[r2SCAN+rVV10] CuN2P (space group I-42d, #122): volume = 9.5 A^3/atom
[r²SCAN] RbIrSe2 (space group R3m): volume = 24.3 A^3/atom
[HSE06] C3NScSn3 (space group Pm, #6): volume = 15.6 A^3/atom
[r²SCAN] Na3S3SeV (space group R3m, #160): volume = 40.3 A^3/atom
[HSEsol] Co3Nb2Rh3 (space group Fmmm, #69): volume = 12.7 A^3/atom
[HISS] C4GeHf2Si3 (space group R3m, #160), under 6 GPa: volume = 13.8 A^3/atom
[r2SCAN+D3(BJ)] AuClSe (space group P-1, #2): volume = 26.3 A^3/atom
[LDA] GaLi3 (space group Fm-3m, #225): volume = 14.9 A^3/atom
[PBEsol] Co2NiGe2 (space group R3m), +1.6% uniaxial strain along [11-20]: volume = 11.7 A^3/atom
[r²SCAN] ThCr2Si2-type Co2Si2Sr: volume = 16.5 A^3/atom
[PBEsol] LaCu2In3 (space group P6/mmm): volume = 20.8 A^3/atom
[r²SCAN] In2BiSbSe4 (space group P2/m), +1.6% biaxial strain in the (001) plane: volume = 28.2 A^3/atom
[LDA] Nb3Ta (space group Fm-3m): volume = 17.2 A^3/atom
[PET-OMAD-S (machine-learned potential)] Pt2Rh (space group P-3m1, #164): volume = 14.5 A^3/atom
[PET-OMat-S (machine-learned potential)] SnGeSe4 (space group I-4): volume = 32.3 A^3/atom
[PBEsol] Cd2Pb4SSe5 (space group C2/m, #12) (remark: doubtful: it relaxed to a cell whose proportions differ from the given one's by over 8%): volume = 26.0 A^3/atom
[r²SCAN] Al4AsP3 (space group R-3m, #166): volume = 16.6 A^3/atom
[PBEsol] dicobalt nitride (space group Pnnm, #58): volume = 8.8 A^3/atom [measured: volume 9.52 Å³/atom (diffraction)]
[r²SCAN] Al2SeSn (space group I-42d, #122): volume = 26.9 A^3/atom
[r2SCAN+SOC] Al3Cu2PdSc2Zr (space group Amm2, #38) (remark: doubtful: it relaxed to a cell whose proportions differ from the given one's by over 8%): volume = 17.0 A^3/atom
[PET-OMat-S (machine-learned potential)] Al4As4InSb (space group Imm2, #44), biaxially strained by +1.5% in the (001) plane: volume = 26.3 A^3/atom
[PBEsol] HfNiSi3Ti (space group Amm2, #38): volume = 14.6 A^3/atom
[r²SCAN] CSi5 (space group P-6m2, #187), uniaxial [1-100] strain of -2%: volume = 16.5 A^3/atom
[PBEsol] Ba2O3Sr (space group Immm, #71): volume = 19.4 A^3/atom
[AM05] tritin tetroxide (space group Pbam, #55) (remark: doubtful: it relaxed to a cell whose proportions differ from the given one's by over 8%): volume = 15.9 A^3/atom
[r²SCAN] BrCl2Na (space group R-3m, #166) (remark: doubtful: it relaxed to a cell whose proportions differ from the given one's by over 8%): volume = 26.3 A^3/atom
[r2SCAN+D3(BJ)] BaAs (space group P-6m2): volume = 35.8 A^3/atom
[r2SCAN+rVV10] CaPdNiP2 (space group F222): volume = 15.3 A^3/atom
[LDA] AuBaGaNi (space group R3m, #160): volume = 22.1 A^3/atom
[PBEsol] spinel cadmium indate: volume = 13.9 A^3/atom [measured: volume 13.75 Å³/atom (diffraction)]
[r²SCAN] AsGa6P3Sb2 (space group P1, #1): volume = 23.2 A^3/atom
[r²SCAN] PSiTl (space group R3m, #160): volume = 24.6 A^3/atom